{"formula": "rock-salt InP", "xc": "PBEsol", "cell volume per atom [A^3/atom]": 20.4, "experimental value": "InP (F-43m): volume = 25.03 Å³/atom (diffraction)"}